Calculated properties

Zr6GaN (R-3)
functional: SCAN+rVV10
density of states N(E) averaged over approximately EF ± 0.2 eV: 0.852 states/eV per atom

Ag1 Ni2 S4 (Fd-3m)
functional: HSE12s
calculated electronic band gap: 0.0 eV

Bi1 O3 Ti1 (P63/mmc), fixed GdTiO3 cell
functional: PBEsol+SOC
density of states N(E) averaged over approximately EF ± 0.2 eV: 0.541 states/eV per atom

P1 Si1 (Pnnm), under 8 GPa pressure
functional: HSE
calculated electronic band gap: 0.0 eV
lab value: P1 Si1 (Cmc21) at ambient pressure: band gap 1.71 eV

C6N6O3 (P21/c), at 6 GPa
functional: r2SCAN+D3(BJ)
calculated electronic band gap: 3.6 eV

La2 Li1 O6 Ru1 (P21/c), uniaxial strain ∥ [100]: +2%, transverse dimensions constant
functional: GGA-PBEsol
net magnetic moment μ: 0.3 μ_B/atom

ordered W0.5Mo0.5IrCo2 (Amm2)
functional: AM05
net magnetic moment μ: 0.2 μ_B/atom

C2 Cd2 Ta1 Ti3 (P3m1)
functional: GGA-PBEsol
V/N: 15 Å^3/atom

Ba8 H8 Se1 Te3 (C2/m)
functional: PET-OMat-S (machine-learned potential)
incompressibility: 30 GPa

ordered Cd0.2Hg0.8Se0.6S0.2Te0.2 (C2221), (010) in-plane biaxial strain of +1%
functional: r²SCAN
longest Te–neighbour distance in the first coordination sphere: 2.817 angstrom
strain component in the direction normal to (010): -1.512 %

Cs3VO4 (Imm2)
functional: r²SCAN
E_form: -2.4 eV atom⁻¹

O4 Sn1 Sr2 (Cmce)
functional: HSE06+BSE
binding energy E_bind of the lowest momentum-direct exciton: 0.596 eV
index of refraction at 589 nm (excitons included): 1.973

Al1 In2 P3 (Imm2), fixed In2AlAs3 cell
functional: r²SCAN
frequency of the lowest Γ-point optical mode (negative values denote imaginary frequencies): 75.75 cm^-1

ordered Hf0.5Zr0.5Pt6In (I4/mmm), (110) in-plane biaxial strain of +3%
functional: HSE12s
calculated electronic band gap: 0.0 eV

NiAs-type TiTe
functional: r²SCAN
a: 3.706 angstrom
unit-cell parameter c: 7.176 angstrom
ρ: 6.826 g cm⁻³
average nearest-neighbor distance: 2.792 angstrom
lab value: a = 3.834, c = 6.39 Å (NiAs type, 298 K)

Ba6 O8 Ti1 (Fm-3m)
functional: GW (G0W0 from HSE06)
calculated lowest direct bandgap: 3.533 eV

Co1 Pt4 (I4/mmm), ferromagnetic
functional: LDA+SOC
density of states N(E) averaged over approximately EF ± 0.4 eV: 1.308 states/eV per atom
largest single-site spin moment (m_max): 1.774 μB
magnitude of the largest atomic orbital magnetic moment: 0.060 μB

C29H23OP (Cc)
functional: DD-r2SCANH
calculated lowest direct bandgap: 5.971 eV

Cd1 F6 Nb1 (Fm-3m)
functional: GGA-PBEsol
incompressibility: 74 GPa

Co5 Fe7 Pt2 (P4/mmm)
functional: GGA-PBEsol
V/N: 12 Å^3/atom

ordered KTa0.5Nb0.5O3 (Cm), ε_[001] = +1%, uniaxial
functional: optB88-vdW
average electron effective mass: 0.63 m_e

Co1 Fe1 Ni3 (R3m), under 4 GPa pressure
functional: GGA-PBEsol
V/N: 10 Å^3/atom

Br6 Hf1 V1 (P-31m), ↑↑↓ spin order
functional: GW (G0W0 from r2SCAN)
calculated electronic band gap: 2.1 eV

Co2 Pt1 (P-3m1)
functional: DFT-LDA
density of states N(E) averaged over approximately EF ± 0.2 eV: 0.875 states/eV per atom
avg. Fermi velocity vF: 3.931 10⁵ m/s
near-EF spin polarization: -56.56 %
largest single-site spin moment (m_max): 1.746 μB